Simulation summary

Q: What does DFT-PBEsol give for Zn4Mg2S5Se in P3m1?
A: The V/N is 21 Å^3/atom.

Task: estimate the DFT-r2SCAN result for Mo5Ta in P4/mmm.
Answer: V/N 16 Å^3/atom

Q: What does DFT-PBEsol give for ordered In0.2Ga0.8As in R3m?
A: The V/N is 24 Å^3/atom.

Q: What does AM05 give for ZnSb2 in Pna21?
A: The V/N is 31 Å^3/atom.

Task: estimate the DFT-PBEsol result for Li2SiS3 in Imm2.
Answer: V/N 19 Å^3/atom

Q: What does LAK give for In2AgNiPd in P3m1 (at p = 12 GPa)?
A: The V/N is 18 Å^3/atom.

Task: estimate the rVV10 result for MnCd2I5Cl in Cm (uniaxial [100] strain of -1.5%).
Answer: V/N 34 Å^3/atom

Task: estimate the DFT-HSE06 result for InScYMg in F-43m.
Answer: V/N 24 Å^3/atom

Q: What does PET-MAD-S 1.6+D3(BJ) (machine-learned potential) give for LiIO3 in P63 (at p = 5 GPa)?
A: The V/N is 12 Å^3/atom.
As measured, LiIO3 (P63) at ambient pressure has a volume of 13.44 Å³/atom (diffraction).

Task: estimate the DFT-PBEsol result for GaBr2I in P63/mmc ((11-20) in-plane biaxial strain of -1.5%).
Answer: V/N 39 Å^3/atom

Task: estimate the DFT-r2SCAN result for IrCoLuGe2 in I-4m2 ((001) in-plane biaxial strain of -0.75%).
Answer: V/N 16 Å^3/atom

Q: What does PET-MAD-S 1.6 (machine-learned potential) give for ZnCdSSe in R3m (uniaxial [0001] strain of -1.5%)?
A: The V/N is 24 Å^3/atom.